Task: estimate the PET-OMat-S (machine-learned potential) result for Cu$_{2}$SiSeTe$_{2}$ in Cmc2$_{1}$, no. 36.
Answer: shear modulus (Hill average) 22.91 GPa, Young's modulus (Hill average) 60.23 GPa, Poisson's ratio (Hill average) 0.314, longitudinal speed of sound in a polycrystal 3.929 km/s, transverse speed of sound in a polycrystal 2.045 km/s and elastic Debye temperature 233.9 K

Task: estimate the DFT-PBEsol result for SnZnAgTi in P4mm, no. 99.
Answer: formation energy -0.11 eV/atom

Task: estimate the r2SCAN+rVV10 result for PbIn$_{2}$BaO$_{6}$ in R$\bar{3}$, no. 148.
Answer: electron effective mass 0.36 m_e

Q: What does WC give for Na2CdSTe in P3m1?
A: The theoretical band gap is 1.24 eV.

Task: estimate the DFT-PBEsol result for InTiHf$_{2}$C in P4/mmm, no. 123 (remark: without LO-TO splitting).
Answer: highest zone-center phonon 628 cm-1

Task: estimate the DFT-r2SCAN result for Al$_{4}$CN$_{2}$O in I$\bar{4}$2m, no. 121 (at p = 12 GPa).
Answer: theoretical band gap 2.47 eV

Q: What does WC give for LaPdMnGe2 in I-4m2 (at 20 GPa)?
A: The density of states within about 0.2 eV of the Fermi level is 0.799 states/eV per atom, the spin polarisation near the Fermi level is -2.87 % and the largest spin moment on one atom is 2.689 μB.

Measurements on As (R-3m) find a volume of 21.33 Å³/atom (78 K, diffraction).
Q: What does DFT (LDA) give for As in P$\bar{3}$m1, no. 164 (remark: doubtful: it relaxed to a cell whose proportions differ from the given one's by over 8%)?
A: The volume is 22.5 Å³/atom.

Task: estimate the DFT-PBEsol result for BaAl2S4 in I422.
Answer: bulk modulus 36 GPa

Q: What does DFT (LDA) give for Sn$_{2}$CaSb in P4/mmm, no. 123 ((001) plane strained biaxially by -1.5%) (remark: doubtful)?
A: The mean Fermi velocity is 7.706 10⁵ m/s and the energy relative to the unstrained cell is 3.685 meV/atom.

Experiment gives KHF2 (I4/mcm) a formation enthalpy of -222.6 kcal/mol (298 K).
Task: estimate the DFT (LDA) result for KHF$_{2}$ in R$\bar{3}$m, no. 166 (remark: doubtful: it includes the strain energy of another functional's geometry).
Answer: formation energy -2.48 eV/atom

Task: estimate the optB88-vdW result for ZrHf$_{3}$Na$_{2}$N$_{6}$ in Cm, no. 8 (remark: doubtful: it includes the strain energy of another functional's geometry).
Answer: energy of mixing from NaHf2N3 and NaZr2N3 in the P-3m1 structure 1.034 meV/atom